DFT results

GGA-PBEsol run on CaTi2GeO6 (Fm-3m), at 6 GPa finished: lattice parameter a = 7.610 angstrom, theoretical density = 4.588 g/cc, avg. NN distance r_NN = 2.060 angstrom, shortest Ge nearest-neighbour distance = 2.691 angstrom, longest Ge bond length in the first coordination shell = 2.691 angstrom, (V − V_0)/V_0 = -2.877 %
MACE-MPA-0 (machine-learned potential) run on WC-type chromium monocarbide (P-6m2, hexagonal) (remark: without LO-TO splitting) finished: highest Γ-point phonon frequency = 411 cm⁻¹
HSE06 hybrid DFT run on CdTiCl₆, free-standing 2D crystal, biaxially strained in plane by +1.6% finished: valence band maximum below the vacuum level = 8.76 eV
GGA-PBE run on Co₃O₄ (tricobalt tetroxide) (Fd-3m, cubic), under biaxial strain of -1.5% in the (001) plane finished: average volume per atom = 9.3 Å³ per atom; vs experiment: unstrained Co3O4 (Fd-3m): volume = 9.37 Å³/atom (diffraction)
GGA-PBE run on Ba₂TiFeO₆ (P4/mmm, tetragonal) finished: theoretical energy gap = 0.00 eV
GLLB-SC run on alpha-PbO2-type SnO2 (Pbcn) finished: theoretical E_g (direct) = 3.005 eV; vs experiment: SnO2 (Pbcn): band gap = 3.74 eV (film, optical transmission)
GGA-PBE run on LaNbO₄ (lanthanum niobate) (P-4m2, tetragonal) finished: enthalpy of formation = -2.83 eV/atom
PET-MAD-S 1.6 (machine-learned potential) run on GaHfN₂F (P-6m2, hexagonal) finished: isotropic shear modulus μ (Hill approximation) = 39.94 GPa, Young's modulus (Voigt–Reuss–Hill average) = 111.8 GPa, single-crystal elastic constant C11 = 247.3 GPa, single-crystal elastic constant C12 = 181.8 GPa, single-crystal elastic constant C13 = 69.76 GPa, single-crystal elastic constant C33 = 580.8 GPa
PET-MAD-S 1.6 (machine-learned potential) run on Ge₅Si₃ (P3m1, trigonal), uniaxial [1-100] strain of +2.4% finished: frequency of the lowest Γ-point optical mode (negative values denote imaginary frequencies) = 53.74 cm⁻¹
GGA-PBE run on Sc2In2AlGaN6 (Pm), -1% biaxial strain in the (010) plane finished: average volume per atom = 11.1 Å³ per atom
PET-OMat-S (machine-learned potential) run on HfTi₂V₂N₅ (R-3m, rhombohedral), ε = +1.6% along [0001], all other strain components zero finished: strain energy = 3.172 meV/atom, σ (uniaxial, tension positive) = 6.452 GPa
GGA-PBEsol run on Li₂AgF₃ (P-3m1, trigonal) finished: lattice parameter a = 2.903 angstrom, lattice constant c = 8.120 angstrom, theoretical density = 5.008 g/cc, avg. NN distance r_NN = 2.086 angstrom
DFT-LDA run on TiS₂ (titanium disulfide) (P-3m1, trigonal), under biaxial strain of +1.5% in the (0001) plane finished: average volume per atom = 17.8 Å³ per atom; vs experiment: unstrained TiS2 (P-3m1): volume = 18.96 Å³/atom (diffraction)
DFT-LDA run on B₆N₅P (Cm, monoclinic), under biaxial strain of +0.8% in the (001) plane (remark: doubtful) finished: DOS within ~0.4 eV of E_F = 0.100 states/eV per atom
rigid-ion Morse (force field) run on SrMgO₂ (R-3m, rhombohedral) finished: incompressibility = 106 GPa
GGA-PBE run on SrCaCu₂O₄ (I4/mmm, tetragonal), under biaxial strain of -1% in the (001) plane finished: average volume per atom = 12.6 Å³ per atom
PET-OMAD-S (machine-learned potential) run on hcp gold finished: incompressibility = 161 GPa; vs experiment: Au (fcc, Fm-3m): bulk modulus = 180 GPa
GGA-PBEsol run on GeMoTe₃, free-standing 2D crystal (remark: not the ground state) finished: DOS within ~0.2 eV of E_F = 0.561 states/eV per atom, electron spin polarization in an energy window around E_F = 70.28 %
B3LYP run on SrAl₂ZrO₆ (R32, rhombohedral) finished: theoretical E_g (direct) = 5.472 eV
GGA-PBEsol run on anatase-type zirconium dioxide (I4₁/amd, tetragonal), ε = +1% along [001], all other strain components zero finished: theoretical E_g (direct) = 4.111 eV; vs experiment: unstrained ZrO2 (monoclinic, P21/c): smallest direct gap = 5.3 eV (electron energy loss spectroscopy)
HSE06 hybrid DFT run on rhombohedral BTO (R3m, rhombohedral) finished: theoretical E_g (direct) = 4.164 eV; vs experiment: BaTiO3 (P4mm): smallest direct gap = 3.05 eV (298 K, optical absorption)
GGA-PBE run on LaAg₂ (P6/mmm, hexagonal) finished: average volume per atom = 25.3 Å³ per atom
EAM (force field) run on Au₂CuAl (P-6m2, hexagonal), under an applied pressure of 4 GPa (remark: doubtful: it relaxed to a cell whose proportions differ from the given one's by over 8%) finished: average volume per atom = 15.4 Å³ per atom
PET-MAD-S 1.6 (machine-learned potential) run on AgIn (P-6m2, hexagonal), uniaxial [11-20] strain of +0.75% finished: average volume per atom = 20.7 Å³ per atom